Computed values

## zinc-blende CdTe, -0.5% uniaxial strain along [111]
GGA-PBE results
theoretical band gap: 0.58 eV
experiment: unstrained CdTe (F-43m): band gap = 1.45 eV (298 K)

## tetragonal Tl2CdGeTe4 (#121), +2% uniaxial strain along [001]
r²SCAN results
volume: 32.9 Å³ per atom
experiment: unstrained Tl2CdGeTe4 (I-42m): volume = 31.08 Å³/atom (175 K, diffraction)